{"formula": "tetragonal intermetallic Ti₂VAu", "sg": "P4₂/mmc", "case": "substitutional Mn on the Ti site, 1 out of 16", "xc": "r2SCAN", "remark": "doubtful: the cells may be in different spin or electronic states, so their differences needn't come from the stated change", "substitution energy [eV]": 0.08}
{"formula": "monoclinic sodium hexafluoroscandate", "case": "substitutional Cd on the Sc site, 1 out of 4", "xc": "r2SCAN", "unit cell dimension a [Å]": 5.579, "unit cell dimension b [Å]": 5.802, "lattice parameter c [Å]": 9.741, "doped-site bond distance d_avg, averaged over the 6 nearest neighbours [Å]": 2.131, "ΔV_atom/V_atom [%]": 1.207}
{"formula": "6R-tantalum disulphide", "case": "substitutional Ge on the Ta site (site 2 of 2), 1 out of 8", "xc": "TM", "electronic density of states near the Fermi level (within about 0.4 eV) [states/eV per atom]": 0.414}
{"formula": "monoclinic AlGa₃Si₂O₁₀", "sg": "Cm", "xc": "PBEsol", "remark": "doubtful: two programs disagree under PBEsol", "mh* (harmonic average over directions) [m0]": 1.878}
{"formula": "(112̄0)-oriented rhombohedral HgGa₄P₄Se surface", "sg": "R3m", "case": "7.8 Å thick", "xc": "r2SCAN", "surface energy [J/m^2]": 0.66}
{"formula": "BaCuCrTe3", "sg": "P21/m", "case": "(010) surface, 4.2 Å film", "xc": "PBEsol", "surface energy [J/m^2]": 0.38}
{"formula": "orthorhombic intermetallic Sr₂Cu", "sg": "Pnma", "xc": "MACE-MPA-0 (machine-learned potential)", "average volume per atom [Å^3/atom]": 39.0}
{"formula": "monoclinic magnesium hafnium titanium nitride Mg₃Hf₂TiN₆", "sg": "C2/m", "case": "neutral Mg vacancy defect (site 2 of 2), 36-atom supercell, elemental reference states", "xc": "PBEsol", "formation energy [eV]": 5.67}
{"formula": "monoclinic barium arsenide BaAs₃", "sg": "C2/m", "xc": "r2SCAN", "formation energy [eV atom⁻¹]": -0.78}
{"formula": "trigonal cesium tantalum chloride Cs₂TaCl₆", "sg": "P3̄m1", "xc": "vdW-DF-C09", "electronic density of states near the Fermi level (within about 0.4 eV) [states/eV per atom]": 0.762}
{"formula": "(112̄0)-oriented rhombohedral intermetallic SrMg₂Zn₂In₂ surface", "sg": "R3̄m", "case": "9.2 Å thick", "xc": "HSE06", "computed E_gap [eV]": 0.00}
{"formula": "(101̄0)-oriented rhombohedral titanium nitride Ti₃N surface", "sg": "R3̄c", "case": "4.4 Å thick", "xc": "HSE06", "electronic density of states near the Fermi level (within about 0.2 eV) [states/eV per atom]": 0.509}
{"formula": "tetragonal Pd₈SeS", "sg": "P4̄", "xc": "r2SCAN", "formation energy [eV atom⁻¹]": -0.20}
{"formula": "(101̄0)-oriented hexagonal hafnium gallium nitride Hf₂GaN surface", "sg": "P6₃/mmc", "case": "13.8 Å thick", "xc": "rev-vdW-DF2", "remark": "doubtful: it includes the strain energy of another functional's geometry", "surface energy [J/m^2]": 2.65}
{"formula": "monoclinic P₂WO₈", "sg": "C2/m", "xc": "LDA", "computed largest gap near EF [eV]": 2.041, "computed HOMO-LUMO energy gap ΔEHL [eV]": 2.041}
{"formula": "RuNiAl12", "sg": "Amm2", "case": "neutral Ru interstitial, 28-atom cell, from the pure elements", "xc": "PBEsol", "formation energy [eV]": -0.33}
{"formula": "(110)-oriented tetragonal intermetallic Ca₄Mg surface", "sg": "P4̄2₁c", "case": "14.9 Å thick", "xc": "PBEsol", "surface energy [J/m^2]": 0.45}
{"formula": "tetragonal magnesium mercury zinc selenide MgHg₂ZnSe₄", "sg": "I4̄2m", "xc": "LDA", "average volume per atom [Å^3/atom]": 25.7}
{"formula": "tetragonal intermetallic Sc₄WRu₅", "sg": "P4/mmm", "xc": "r2SCAN", "electronic density of states near the Fermi level (within about 0.2 eV) [states/eV per atom]": 0.517}
{"formula": "tetragonal barium copper arsenide BaCu₆As₂", "sg": "P4/mmm", "case": "substitutional Ge on the As site, Ge doping level: 12.5%", "xc": "r2SCAN", "unit cell dimension a [Å]": 4.159, "lattice parameter c [Å]": 8.809, "doped-site bond distance d_avg, averaged over the 5 nearest neighbours [Å]": 2.439, "ΔV_atom/V_atom [%]": 0.063}
{"formula": "trigonal cesium hexafluorostannate(IV)", "sg": "P3̄m1", "xc": "PBEsol", "average high-frequency dielectric constant": 2.322, "direction-averaged n(0)": 1.524, "optical birefringence (extraordinary minus ordinary)": -0.023}
{"formula": "NiBiTe", "sg": "P3m1", "case": "(11-20) surface, 4.0 Å film", "xc": "r²SCAN+rVV10", "remark": "doubtful: it includes the strain energy of another functional's geometry", "surface energy [J/m^2]": 0.64}
{"formula": "tetragonal intermetallic MgGa₂", "sg": "I4/mmm", "xc": "GAM", "electronic density of states near the Fermi level (within about 0.2 eV) [states/eV per atom]": 0.373, "mean Fermi velocity ⟨vF⟩ [10⁵ m/s]": 12.55, "Hill shear modulus [GPa]": 24.14, "Young's modulus E in the Hill approximation [GPa]": 62.38, "C11 [GPa]": 78.28, "C12 [GPa]": 23.24}
{"formula": "In6GaSb7", "sg": "C2/m", "case": "Hg substituting for In (site 1 of 3), 1 in 18", "xc": "r2SCAN", "substitution energy [eV]": 0.43}
{"formula": "(010)-oriented monoclinic barium silver bismuth sulfide BaAgBiS₃ surface", "sg": "P2₁/m", "case": "8.2 Å thick", "xc": "HSE06", "computed E_gap [eV]": 2.43}
{"formula": "trigonal indium aluminum arsenide InAl₃As₄", "sg": "P3m1", "case": "neutral As vacancy defect (site 2 of 4), supercell of 32 atoms", "xc": "LDA", "remark": "doubtful: the moment doesn't fit the electron count, so bands are partly filled on this k-mesh", "total spin moment per cell [Bohr magnetons]": 0.711, "maximum local spin moment [Bohr magnetons]": 0.040}
{"formula": "YAuSi", "sg": "P63/mmc", "case": "Sn substituting for Si, 1 in 8", "xc": "HSEsol", "electronic density of states near the Fermi level (within about 0.4 eV) [states/eV per atom]": 0.335}
{"formula": "3R β-CuCNS", "sg": "R3m", "case": "Se substituting for C, 12.5% Se", "xc": "CAM-B3LYP", "remark": "doubtful", "computed largest gap near EF [eV]": 3.945, "observed": "undoped CuCNS (beta, hexagonal (rhombohedral), R3m): band gap 3.6 eV (powder, UV-visible absorption)"}
{"formula": "orthorhombic indium aluminum phosphide In₅AlP₆", "sg": "Pmm2", "case": "substitutional Ge on the In site (site 2 of 3), 1 out of 10", "xc": "HSE06", "computed largest gap near EF [eV]": 1.119, "computed HOMO-LUMO energy gap ΔEHL [eV]": 0.000}
{"formula": "CrAu3", "sg": "I4/mmm", "case": "neutral Cr-on-Au antisite (site 2 of 3), 32-atom cell", "xc": "PBEsol", "electronic density of states near the Fermi level (within about 0.4 eV) [states/eV per atom]": 0.387, "spin polarisation in the vicinity of the Fermi level [%]": 3.35, "total spin moment per cell [Bohr magnetons]": 4.329, "maximum local spin moment [Bohr magnetons]": 3.698}
{"formula": "orthorhombic intermetallic La₂Pd₂ZnSn", "sg": "Pmc2₁", "xc": "r²SCAN+SOC", "electronic density of states near the Fermi level (within about 0.4 eV) [states/eV per atom]": 0.587}
{"formula": "(100)-oriented orthorhombic Cd₂HgS₂Se surface", "sg": "Cmc2₁", "case": "12.6 Å thick", "xc": "PBEsol", "ionization energy [eV]": 5.75}